With HSE06+D3, we obtain for C4H4FN3O (space group P21/c, No. 14) (at 2 GPa) an a-axis length of 3.768 angstrom, a lattice parameter b of 9.328 angstrom, a lattice constant c of 13.06 angstrom, a mass per unit volume of 1.927 g/cm^3, a mean nearest-neighbour distance of 1.164 angstrom and a shortest C–X distance (X in the first shell) of 1.078 angstrom. Measurements on C4H4FN3O (P21/c) find a = 4.063 Å (single crystal, 150 K, single-crystal X-ray diffraction, on the paper's own axes).

Calculations on L1₂-ordered AgPt3 ([111] axis strained by +2.25%, remaining dimensions unchanged) with HSE06 hybrid DFT yield an average DOS within approximately ±0.2 eV of the Fermi level of 0.564 states/eV per atom.